[GGA-PBEsol] NiO4Se [Cmcm, No. 63] (remark: not the ground state): magnetic moment = 0.3 μB/atom
[PBEsol+SOC] Ru2IrCo3Ni2 [Pmmm], -1.5% biaxial strain in the (001) plane: magnetic moment = 0.7 μB/atom
[HSE] Br6GeMn2 [C2/m, No. 12]: magnetic moment = 1.1 μB/atom
[GGA-PBEsol] Co7Ir [I4/mmm, No. 139]: magnetic moment = 1.6 μB/atom
[SOGGA] GaGeMn [P4/nmm, No. 129], biaxial ε∥ = +2%, (001) plane: magnetic moment = 0.6 μB/atom [experimental value: unstrained GaGeMn (P4/nmm): saturation moment per atom = 0.5533 μB (4.2 K, saturation magnetization)]
[LDA (VWN)] MgMnPtRh [F-43m, No. 216]: magnetic moment = 1.1 μB/atom
[r²SCAN] Au4Ni3 [I4/mmm, No. 139], AFM, alternating (100) planes: magnetic moment = 0.0 μB/atom
[HISS] Li6TiY2 [P6/mmm, No. 191]: magnetic moment = 0.2 μB/atom